r²SCAN run on CsCl-type VRu, W_V defect, 1-in-16 replacement finished: lattice constant a = 2.996 Å, avg. dopant–NN distance (8 neighbors) = 2.730 Å, volume change per atom = 1.018 %
r²SCAN run on tetragonal In₂AlAs₂Sb [I4̄m2, #119], S_As defect, 1-in-10 replacement finished: lattice constant a = 4.326 Å, lattice parameter c = 18.34 Å, avg. dopant–NN distance (4 neighbors) = 2.604 Å, volume change per atom = 0.581 %
r²SCAN run on Ti6IrCo [I4/mmm], (100) surface, 4.3 Å film finished: work function = 4.07 eV
DFT-LDA run on tetragonal Sc₅In₂Al [I4/mmm, #139], (100) facet, thickness t = 11.1 Å finished: work function = 3.13 eV
r2SCAN+D3(BJ) run on TaWS4 [P-6m2], neutral S vacancy (next to 3 W), 24-atom cell finished: N(E) within ~0.4 eV of EF = 0.390 states/eV per atom
HSE run on orthorhombic Ni₂BiSbO₈ [Imm2, #44] (remark: doubtful: it includes the strain energy of another functional's geometry) finished: ΔH_mix relative to NiBiO₄ (I41md) and NiSbO₄ (I41md) = 4.771 meV atom⁻¹
DFT-LDA run on WPt₃Ni, (010)-oriented film, slab thickness of about 14 Å, indexed in the ordered cell, Pt atoms nearest the surface replaced with Ir finished: work function = 4.67 eV
BEEF-vdW run on tetragonal YZr₄Ru₅ [P4/mmm, #123] finished: N(E) within ~0.2 eV of EF = 0.301 states/eV per atom
r2SCAN+SOC run on hexagonal Hf₄InGaN₂ [P6̄m2, #187] finished: N(E) within ~0.4 eV of EF = 0.317 states/eV per atom
r2SCAN+rVV10 run on orthorhombic HfCrSi [Pnma, #62] (remark: doubtful: it includes the strain energy of another functional's geometry) finished: enthalpy of formation = -0.55 eV per atom
HISS run on trigonal La₂PdAl₆ [P3̄m1, #164], (101̄0) facet, thickness t = 15.7 Å (remark: doubtful: it includes the strain energy of another functional's geometry) finished: surface formation energy = 0.99 J/m2
r²SCAN run on monoclinic CdHg₅Se₂Te₄ [Cm, #8], Te_Se[0] defect (next to 4 Hg), 36-atom simulation cell finished: calculated E_LUMO − E_HOMO = 0.000 eV
HSE run on trigonal Y₃NiSn₅ [P31m, #157], In_Sn defect (9-fold site), 1-in-15 replacement finished: N(E) within ~0.4 eV of EF = 0.459 states/eV per atom
DFT-LDA run on tetragonal RbMgSb [P4/nmm, #129] finished: hole effective mass mh* harmonically averaged over directions = 0.463 m₀, shear modulus (VRH average) = 14.81 GPa, modulus of elasticity (Hill average) = 37.31 GPa, c11 = 57.36 GPa, c12 = 8.94 GPa
HSE run on tetragonal Ba₂TiSe₄ [I4/mmm, #139], (100) facet, thickness t = 9.8 Å finished: CBM depth below vacuum = 3.74 eV
r2SCAN+rVV10 run on Rh [Fm-3m], Co substituting for Rh, 1 in 27 finished: substitution energy = 0.26 eV
r²SCAN run on La2Ir4InAs3 [P-4m2], Si substituting for As (8-fold site), 1 in 12 finished: substitution energy = -0.18 eV
MACE-MPA-0 (machine-learned potential) run on tetragonal Sc₂Cu₄Ga₃Al [P4̄m2, #115], Fe_Al defect, 1-in-4 replacement finished: substitution energy = 1.32 eV
DFT-LDA run on tetragonal YSc₂Al [P4mm, #99], (110) facet, thickness t = 4.7 Å finished: N(E) within ~0.2 eV of EF = 1.611 states/eV per atom
r²SCAN run on two-layer pseudowollastonite (CaSiO₃), Bi_Si defect (site 1 of 2), 1-in-6 replacement finished: total magnetic moment per cell = 1 Bohr magnetons, highest spin moment of any atom = 0.383 Bohr magnetons
GGA-PBEsol run on tetragonal Sc₃Pd₁₂Al [P4/mmm, #123], Au_Pd defect (site 2 of 5), 1-in-24 replacement finished: N(E) within ~0.4 eV of EF = 0.653 states/eV per atom
PBEsol+DMFT run on tetragonal Ti₄NiZn [P4/mmm, #123], (110) facet, thickness t = 6.3 Å finished: maximum dynamically screened moment of a d shell in the paramagnetic state = 0.840 Bohr magnetons, largest instantaneous d-shell magnetic moment = 1.875 Bohr magnetons, effective mass enhancement = 1.579
MACE-MPA-0 (machine-learned potential) run on monoclinic ScAg₃As₂O₈ [C2/m, #12], N_O defect (site 1 of 3), 1-in-16 replacement finished: substitution energy = 4.12 eV
HSE run on orthorhombic YInO₃, Sb_In defect, 1-in-8 replacement finished: calculated widest gap in the density of states around EF = 2.573 eV, calculated E_LUMO − E_HOMO = 2.573 eV; vs observed: undoped YInO3 (P63cm): band gap 3.8 eV (powder, diffuse reflectance edge)